DFT results

Q: What does DFT-r2SCAN give for Y2Hf2O5Se2 in I4/mmm?
A: The electric field gradient V<sub>zz</sub> at Y is 3.06 ×10²¹ V/m², the quadrupole asymmetry parameter for yttrium is 0.00, the electric field gradient V<sub>zz</sub> at Hf is 13.1 ×10²¹ V/m², the quadrupole asymmetry parameter for hafnium is 0.00, the magnitude of e²qQ/h at the Hf site is 1064 MHz and the maximum hafnium nuclear quadrupole resonance (NQR) frequency is 228 MHz.

Task: estimate the DFT-r2SCAN result for KLa<sub>9</sub>Si<sub>6</sub>O<sub>26</sub> in P3, No. 143.
Answer: shortest Si–O distance 1.60 Å, shortest La–O distance 2.31 Å and shortest K–O distance 2.65 Å

Q: What does r2SCAN+U give for LaNiO<sub>3</sub> in I4/mcm, No. 140?
A: The density of states at the Fermi level is 0.12 per eV per atom.

Task: estimate the r2SCAN+rVV10 result for Ga(PHS<sub>3</sub>)(SH) in P1, No. 1.
Answer: average electron effective mass 2.50 m0

Task: estimate the DFT-HSE06 result for Au<sub>2</sub>InGaTe<sub>4</sub> in I-4, No. 82.
Answer: computed minimum vertical gap between the valence and conduction bands 0.19 eV and computed E<sub>gap</sub> with SO coupling 0.00 eV

Q: What does r2SCAN shifted to the HSE06 gap give for Rb<sub>2</sub>(AsF<sub>6</sub>)F<sub>2</sub> in C2/m, No. 12?
A: The static refractive index n(0) is 1.38, the clamped-ion dielectric permittivity ε(∞) is 1.90, the real refractive index (589 nm) is 1.39, the long-wavelength birefringence is 0.119, the Δn(589 nm) is 0.139 and the reciprocal dispersive power is 44.

Q: What does r2SCAN with spin–orbit coupling give for YBi<sub>3</sub>Mo<sub>2</sub>O<sub>12</sub> in C2/c, No. 15?
A: The SOC-induced valence-band spin splitting is 0.00 meV, the spin-splitting parameter α of the valence band is 0.00 eV Å, the spin-splitting energy ΔE (CB) is 0.00 meV and the conduction-band spin-splitting constant α is 0.00 eV Å.

Q: What does r2SCAN+rVV10 give for CsYSnCl<sub>6</sub> in P312, No. 149?
A: The m<sub>e</sub>* (∥ ab) is 2.2 m0 and the m<sub>e</sub>*[001] is 3.6 m0.

Task: estimate the r2SCAN+U shifted to the HSE06 gap result for Sr<sub>2</sub>MnTiO<sub>5</sub> in Ima2, No. 46.
Answer: static refractive index n(0) 2.10, clamped-ion dielectric permittivity ε(∞) 4.41, real refractive index (589 nm) 2.21, long-wavelength birefringence 0.124, Δn(589 nm) 0.193 and threshold energy for direct absorption of 1 per micrometer 2.90 eV

Task: estimate the DFT-r2SCAN result for BaNiN in P4/mmm, No. 123 (remark: metallic, and in good metals electrons carry most of the heat).
Answer: bulk-to-shear modulus ratio 2.09, longitudinal speed of sound 4.85 km s⁻¹, S-wave velocity V<sub>S</sub> 2.62 km s⁻¹, average sound velocity 2.93 km s⁻¹, θ<sub>Debye</sub> 324 K and κ<sub>ph</sub>,min 0.78 W/m-K

Q: What does DFT-r2SCAN give for Cu<sub>9</sub>Ga<sub>2</sub>Al in P4/mmm, No. 123?
A: The average Bader volume of Cu is 12.5 Å³, the average Bader volume of Ga is 12.8 Å³ and the average Bader volume of Al is 7.2 Å³.

Q: What does r2SCAN+rVV10 give for Cs<sub>2</sub>SiSe<sub>2</sub>S in C2/m, No. 12?
A: The conduction-band density-of-states effective mass is 1.9 m0, the N<sub>C</sub> (300 K) is 6.4e+19 cm^-3, the spacing of the two lowest CBs is 0.30 eV, the hole effective mass is 3.4 m0, the hole density-of-states effective mass is 3.9 m0 and the effective density of states for holes at T = 300 K is 1.9e+20 cm^-3.

Task: estimate the DFT-r2SCAN result for hessite (disilver telluride).
Answer: bulk-to-shear modulus ratio 3.71, longitudinal speed of sound 3.08 km s⁻¹, S-wave velocity V<sub>S</sub> 1.37 km s⁻¹, average sound velocity 1.55 km s⁻¹, θ<sub>Debye</sub> 162 K and κ<sub>ph</sub>,min 0.40 W/m-K
Experimentally, Ag2Te (P21/c) has a mean speed of sound of 1.36 km/s (polycrystal, 98% dense, average of measured longitudinal and transverse speeds) and a Debye temperature of 150 K (α, monoclinic, 80 K).

Q: What does DFT-r2SCAN give for BaNiZn<sub>11</sub> in C2/m, No. 12?
A: The L* value is 86, the color coordinate a* is -1, the color parameter b* is -1 and the chroma in the CIE L*a*b* colour space is 1.

Task: estimate the DFT-r2SCAN result for ScHfCo<sub>2</sub> in P4/mmm, No. 123.
Answer: μ_0M_s 0.21 T and electron spin polarisation at ε<sub>F</sub> 59 %

Task: estimate the r2SCAN+U result for V<sub>2</sub>(HPO<sub>4</sub>)<sub>3</sub>(PO<sub>4</sub>) in P1, No. 1.
Answer: ⟨q<sub>Bader</sub>⟩(V) 2.43 e, ⟨q<sub>Bader</sub>⟩(H) 0.68 e, ⟨q<sub>Bader</sub>⟩(P) 3.90 e and ⟨q<sub>Bader</sub>⟩(O) -1.41 e

Task: estimate the DFT-r2SCAN result for Hf<sub>2</sub>Zr<sub>2</sub>N<sub>3</sub> in C2/m, No. 12.
Answer: ΔE<sub>f</sub> -1.68 eV per atom

Task: estimate the r2SCAN+rVV10 result for AgCu<sub>2</sub>SbTe<sub>4</sub> in I-42m, No. 121.
Answer: density of states at the Fermi level 0.12 per eV per atom

Task: estimate the r2SCAN+U result for SrCuCr2O8 in P-1.
Answer: magnetic moment at the Cu site 0.72 μB

Task: estimate the r2SCAN with spin–orbit coupling result for AgV<sub>2</sub>F<sub>11</sub> in I4/mcm, No. 140.
Answer: SOC-induced valence-band spin splitting 0.00 meV, spin-splitting parameter α of the valence band 0.00 eV Å, spin-splitting energy ΔE (CB) 0.00 meV and conduction-band spin-splitting constant α 0.00 eV Å

Q: What does DFT-r2SCAN give for Cr<sub>2</sub>Rh<sub>3</sub>Pt<sub>3</sub> in Pmmm, No. 47?
A: The density of states at the Fermi level is 1.07 per eV per atom.

Q: What does DFT-r2SCAN give for Sr2PdZnGa2 in Ibam?
A: The interband ε<sub>2</sub> at 3 eV is 6.2 and the interband ε<sub>2</sub> at 5 eV is 4.5.

Q: What does DFT-r2SCAN give for KAu<sub>4</sub>Sn<sub>2</sub> in I-4c2, No. 120?
A: The 400–700 nm absorption cross section per volume of a sphere in water in the small-particle limit is 16 μm²/μm³ and the 700–1350 nm absorption cross section per volume of a sphere in water in the small-particle limit is 8.2 μm²/μm³.

Q: What does r2SCAN+rVV10 give for Ca<sub>6</sub>AuBi<sub>5</sub> in Cmmm, No. 65?
A: The spectral reflectance R(λ) at 450 nm is 38 %, the spectral reflectance R(λ) at 550 nm is 54 %, the spectral reflectance R(λ) at 633 nm is 59 % and the spectral reflectance R(λ) at 650 nm is 61 %.

Task: estimate the DFT-r2SCAN result for AuSbSe in Pm, No. 6.
Answer: worst-axis resistivity scaling figure of merit ρ<sub>0</sub> × λ 75.6 ×10⁻¹⁶ Ω m²

Q: What does DFT-r2SCAN give for CaGdCuSeS<sub>2</sub> in Cmcm, No. 63?
A: The E_above_hull is 22 meV per atom, the cohesive energy is 4.89 eV per atom and the density is 5.02 g/cm^3.

Task: estimate the DFT-r2SCAN result for FeCoPt<sub>2</sub> in Pmm2, No. 25.
Answer: total DOS at the Fermi energy calculated with SOC 0.47 per eV per atom and cohesive energy E<sub>c</sub> including the spin-orbit interaction 5.12 eV per atom

Q: What does DFT-r2SCAN give for Rh2O3(II)-type diindium trioxide?
A: The hydrostatic pressure coefficient of the energy gap is 35.7 meV/GPa, the computed ∂E<sub>g</sub>/∂(ln V) is -6.56 eV, the computed slope of the minimum direct gap vs. ln(V/V<sub>0</sub>) is -6.18 eV and the bulk modulus of elasticity is 183 GPa.
When In2O3 (Ia-3) is measured, the bulk modulus is 184 GPa (powder, synchrotron XRD in diamond anvil cell at room temperature).

Q: What does r2SCAN+U give for EuGa2Se4 in Cccm?
A: The avg. spin mag. moment per Eu (own + induced) is 6.98 μB.

Task: estimate the DFT-r2SCAN result for BaSr<sub>11</sub> in P4/mmm, No. 123.
Answer: logarithmic volume derivative of the magnetic moment -0.06 and bulk modulus of elasticity 11.7 GPa

Task: estimate the r2SCAN shifted to the HSE06 gap result for germylpotassium in P2<sub>1</sub>/m, No. 11.
Answer: static refractive index n(0) 1.93, clamped-ion dielectric permittivity ε(∞) 3.71, real refractive index (589 nm) 2.03, long-wavelength birefringence 0.035, Δn(589 nm) 0.062 and reciprocal dispersive power 11

Task: estimate the DFT-r2SCAN result for FrRbSeO<sub>3</sub> in P-3m1, No. 164.
Answer: electric field gradient V<sub>zz</sub> at Fr 9.05 ×10²¹ V/m², quadrupole asymmetry parameter for francium 0.00, electric field gradient V<sub>zz</sub> at Se -32.5 ×10²¹ V/m², quadrupole asymmetry parameter for selenium 0.00, electric field gradient V<sub>zz</sub> at O 13.5 ×10²¹ V/m² and quadrupole asymmetry parameter for oxygen 0.06